Calculated properties

formula	symmetry	case	theory	remark	result	experimental value
LiVPtZn	F-43m	-	PET-OMat-S (machine-learned potential)	-	energy of formation -0.39 eV/atom	-
CdCu2Se3SnTe	Amm2, no. 38	-	BEEF-vdW	doubtful: it includes the strain energy of another functional's geometry	energy relative to the Cm order 5.330 meV/atom	-
Ag12Ga3Sn	P4/mmm	-	GGA-PBEsol	-	density of states within about 0.4 eV of the Fermi level 0.312 states/eV per atom	-
manganese silicide (MnSi)	Pm-3m, no. 221	-	SevenNet-l3i5 (machine-learned potential)	-	bulk modulus 163 GPa	MnSi (P213): bulk modulus 167 GPa (X-ray diffraction in a diamond anvil cell)
Cd3MgS3Se	Fmmm, no. 69	-	MACE-MPA-0 (machine-learned potential)	-	shear modulus (Hill average) 31.37 GPa; Young's modulus (Hill average) 81.33 GPa; highest zone-centre vibration of the computed cell 252.5 cm⁻¹; energy relative to the Pmmm order -6.107 meV/atom; Poisson's ratio (Hill average) 0.296; longitudinal speed of sound in a polycrystal 4.511 km/s	-
Na6Si2O7	P2/c	+1% biaxial strain in the (001) plane	r²SCAN	-	calculated smallest direct gap 4.079 eV	-
Ti5Mo4Ni	P4/mmm	-	r²SCAN	-	energy of formation -0.11 eV/atom	-
NiCuAl	Imma	at 4.5 GPa	MACE-MPA-0 (machine-learned potential)	-	volume 12.3 Å³/atom	-
MnNi4P3Y2	P-4m2, no. 115	-	HSE06	-	calculated band gap 0.00 eV	-
Hf2RePt	P4/mmm	-	HSE06	-	density of states within about 0.2 eV of the Fermi level 0.362 states/eV per atom; mean Fermi velocity 5.604 10⁵ m/s; Poisson's ratio (Hill average) 0.305; longitudinal speed of sound in a polycrystal 4.375 km/s; transverse speed of sound in a polycrystal 2.316 km/s; elastic Debye temperature 295.4 K	-
CaBi2GeO6	R3	on the lattice of CaBi2NbO6	r²SCAN	-	median energy of the optical transitions 6.211 eV	-
C6H8Al2O4	P-1, no. 2	6 GPa	LC-ωPBE	-	calculated band gap 8.62 eV	-
NiRuGe2	P21/m	-	PET-OMat-S (machine-learned potential)	without LO-TO splitting	top optical phonon 267 cm-1	-
Cd4SSe2Te	P1, no. 1	P1-type order, 80% pairs of dissimilar atoms	GGA-PBEsol	doubtful: it relaxed to a cell whose proportions differ from the given one's by over 8%	energy of formation -0.51 eV/atom	-
RbCuCoTe2	I-4m2	-	TPSS	doubtful: it includes the strain energy of another functional's geometry	energy of formation -0.26 eV/atom	-
barium nickel trioxide (BaNiO3)	P6_3mc, no. 186	biaxial ε∥ = +1%, (10-10) plane	r²SCAN	-	hole mass (harmonic mean over directions) 2.097 m_e	-